DFT results

compound  symmetry  system  expt.  method  E_vac − E_F [eV]
Sr2N  R-3m  (11-20) surface, 3.8 Å film  -  PBEsol  1.88
NbSe2  #166  freestanding sheet, 4 layers  NbSe2 (P63/mmc): work function = 5.9 eV  PBE+D3(BJ)  4.96
CuBr2  -  freestanding sheet  -  PBE  5.98
HfPtGe2(0 1 0) surface  #31  11.7 Å film  -  PBEsol  3.94